With GGA-PBEsol, we obtain for ZrAl2BaO6 [R32, No. 155] (remark: without LO-TO splitting) an ω_max(Γ) of 750 1/cm.
With HSE, we obtain for a freestanding sheet of GeSb2Te4 a calculated direct gap E_g,dir of 0.878 eV.
With PET-OMAD-S+D3(BJ) (machine-learned potential), we obtain for Mo4S3Te5 [Pm] (+1.5% biaxial strain in the (001) plane) a mean atomic volume of 21 A^3/atom.
Calculations on CuNiMn2 [R3m, No. 160] with PET-OMat-S (machine-learned potential) (remark: without LO-TO splitting) yield an ω_max(Γ) of 321 1/cm.
With SevenNet-l3i5 (machine-learned potential), we obtain for Ti5SSe5Te4 [P3m1] (remark: doubtful: it includes the strain energy of another functional's geometry) a formation energy from the elements of -1.0 eV per atom.
Calculations on β-quartz GeO2 [P6222] (at 4 GPa) with r²SCAN (remark: doubtful) yield a harmonic mean of the directional hole effective masses of 3.477 m₀.
In experiments on Ni0.5Pt0.5 (alloy, Fm-3m), the ordered moment is 0.28 μB (for Ni, magnetic diffuse neutron scattering). Calculations on NiPt [R-3m, No. 166] with GGA-PBEsol yield a density of electronic states g(E) within roughly 0.2 eV on either side of the Fermi level of 1.481 states/eV per atom, an avg. Fermi velocity v_F of 3.339 10⁵ m/s, a spin polarization ratio near the Fermi energy of -63.27 % and a maximum site-projected spin moment of 0.758 μB.
With GGA-PBEsol, we obtain for ordered AlP0.8As0.2 [Imm2, No. 44] (uniaxially strained by -2% along [100]) (remark: doubtful) a ⟨ε_∞⟩ of 8.573 and a polarization-averaged long-wavelength refractive index of 2.928.
With WC, we obtain for a freestanding sheet of SnPbO2 (strained +2% along both in-plane axes) an E_strain of 5.065 meV per atom and a mean in-plane stress (σ_xx + σ_yy)/2 (negative in compression) of 1.201 N/m.
With PBE+U, we obtain for Ta2Cr2BaO9 [Cmc2_1, No. 36] a lattice parameter along the a axis of 24.48 angstrom, a lattice parameter b of 5.607 angstrom and a c-axis length of 5.575 angstrom.
With revPBE, we obtain for rock-salt VC [Fm-3m] an electronic density of states at the Fermi level N(E_F) of 0.585 states/eV per atom and an avg. Fermi velocity v_F of 4.562 10⁵ m/s.
With PBE+D3(BJ), we obtain for matlockite-type BiOI an effective mass of electrons of 0.27 m₀.
Calculations on InGa2N2Bi [P3m1, No. 156] with GGA-PBEsol yield a density of electronic states g(E) within roughly 0.2 eV on either side of the Fermi level of 0.207 states/eV per atom.
Calculations on SnMgO3 [R32, No. 155] with GGA-PBE yield a harmonic mean of the directional hole effective masses of 2.149 m₀.
With PBE+D4, we obtain for ordered CdS0.5Se0.5 [P3m1, No. 156] ((0001) in-plane biaxial strain of +2.25%) (remark: without LO-TO splitting) an ω_max(Γ) of 253 1/cm.
With PET-OMat-S (machine-learned potential), we obtain for FeBi2RuO6 [C2/m, No. 12] (remark: without LO-TO splitting) an ω_max(Γ) of 634 1/cm.
Calculations on AlCu2Ag2 [R3m, No. 160] with rSCAN (remark: doubtful: the k-mesh, or the interpolation on it, may be too coarse) yield a density of electronic states g(E) within roughly 0.2 eV on either side of the Fermi level of 0.256 states/eV per atom.
Calculations on matlockite-type YOCl ((001) in-plane biaxial strain of +3%) with HSE06@PBE yield a calculated band gap of 6.6 eV.
Calculations on AlPtCo2 [Pmmm, No. 47] with DFT-LDA yield a density of electronic states g(E) within roughly 0.2 eV on either side of the Fermi level of 1.209 states/eV per atom, an avg. Fermi velocity v_F of 2.281 10⁵ m/s, a spin polarization ratio near the Fermi energy of -54.12 % and a maximum site-projected spin moment of 1.022 μB.
Calculations on MnNi [P4/mmm, No. 123] (uniaxially strained by +0.75% along [001]) with GGA-PBE (remark: doubtful) yield a density of electronic states g(E) within roughly 0.4 eV on either side of the Fermi level of 0.937 states/eV per atom.
With GGA-PBEsol, we obtain for collapsed tetragonal Fe2LaAs2 an incompressibility of 115 GPa.
Experiment gives InP (P63mc) a hole mass of 0.81 m_e (nanostructure, along c, magneto-photoluminescence up to 29 T). Calculations on wurtzite InP [P6_3mc, No. 186] (uniaxially strained by +1.5% along [0001]) with GGA-PBEsol yield a harmonic mean of the directional hole effective masses of 0.133 m₀, an E_strain of 1.815 meV per atom and a longitudinal stress in uniaxial tension (+) or compression (−) of 1.715 GPa.
With PW91, we obtain for GaFe3Ta2 [P6_3/mmc, No. 194] (remark: doubtful: it includes the strain energy of another functional's geometry) a formation energy from the elements of -0.2 eV per atom.
Experiment gives unstrained VN (Fm-3m) a volume of 8.77 Å³/atom (diffraction). Calculations on VN [P6_3/mmc, No. 194] ((0001) in-plane biaxial strain of -2%) with DFT-LDA yield a mean atomic volume of 8 A^3/atom.